VO(SO4) (P4/nmm)
functional: HSE06
volume: 12.1 Å³ per atom
measured: VO(SO4) (Pnma): volume = 11.72 Å³/atom (diffraction)

BaFe4O7 (P63/m)
functional: r2SCAN
volume: 13.1 Å³ per atom
measured: volume = 13.27 Å³/atom (diffraction)

LuCo3NiB (Cmmm)
functional: r²SCAN+rVV10
volume: 11.9 Å³ per atom

MgTa2N3 (P63/mcm)
functional: LDA
volume: 9.9 Å³ per atom

FeIn31O32 (I4mm)
functional: r2SCAN
volume: 18.1 Å³ per atom

SrPbS2 (P4/nmm)
functional: r2SCAN
volume: 27.2 Å³ per atom

Ti2NbSi (Cmcm)
functional: PBEsol
volume: 15.9 Å³ per atom

Sc3GeSe2 (Immm)
functional: r2SCAN
volume: 20.6 Å³ per atom

HoZn16Hf7O32 (C2/m)
functional: r²SCANh
volume: 12.8 Å³ per atom

tetragonal spinel MnV2O4 (I41/a)
functional: r²SCAN+U
volume: 11.1 Å³ per atom
measured: MnV2O4 (Fd-3m): volume = 11.04 Å³/atom (diffraction)

FeCo6 (R-3)
functional: r2SCAN
volume: 10.9 Å³ per atom

SrRhAl4Si2 (P4/mmm)
functional: r2SCAN
volume: 18.4 Å³ per atom